AsGa$_{10}$P$_8$Sb (Pm); PET-MAD-S 1.6+D3(BJ) (machine-learned potential); ΔE$_f$: -0.45 eV atom⁻¹
Al3PAsSb (P3m1); SCAN; ΔE$_f$: -0.45 eV atom⁻¹
Ag$_3$Sn (I4/mmm); AM05 (remark: doubtful: it includes the strain energy of another functional's geometry); ΔE$_f$: -0.04 eV atom⁻¹; vs experiment: Ag3Sn (Pmmn): formation enthalpy -18.76 kJ/mol (298.15 K, solid-state EMF at 327-427 K)
HgSe$_2$Zn (P6$_3$mc); WC (remark: doubtful: it includes the strain energy of another functional's geometry); ΔE$_f$: -0.41 eV atom⁻¹